{"compound": "CdLi2Nb2O7", "space_group": "I4/mmm", "method": "MACE-MPA-0 (machine-learned potential)", "E_form [eV per atom]": -2.3}
{"compound": "Al2Ga3InP6", "space_group": "P3m1", "method": "DFT (r2SCAN)", "E_form [eV per atom]": -0.5}
{"compound": "B4N3Sb", "space_group": "Imm2", "method": "PBE+D3(BJ)", "average volume per atom [A^3/atom]": 13}
{"compound": "rock-salt InN", "space_group": "Fm-3m", "experiment": "InN (F-43m): highest zone-centre phonon 457 cm⁻¹ (film, Raman scattering)", "method": "DFT (PBE)", "remark": "without LO-TO splitting", "maximum zone-center phonon frequency (no LO-TO splitting) [1/cm]": 248}
{"compound": "PbSnS2", "space_group": "Cm", "system": "-3% biaxial strain in the (010) plane", "method": "DFT (PBEsol)", "largest Sn–ligand distance in the first coordination shell [Å]": 2.887, "(010) out-of-plane strain [%]": 2.480}
{"compound": "ordered Sn0.5Ge0.5Te", "space_group": "Pm", "method": "SevenNet-l3i5 (machine-learned potential)", "E_form [eV per atom]": -0.2}
{"compound": "NbO4Y", "space_group": "P21/c", "system": "uniaxial [001] strain of -1.2%", "method": "revPBE", "remark": "doubtful: the differences between the cells may be largely numerical noise or rounding", "hole eff. mass (directional harmonic avg.) [m0]": 5.091}
{"compound": "Al4TeSe2S", "space_group": "P3", "method": "HSE06@PBE", "theoretical energy gap [eV]": 1.8}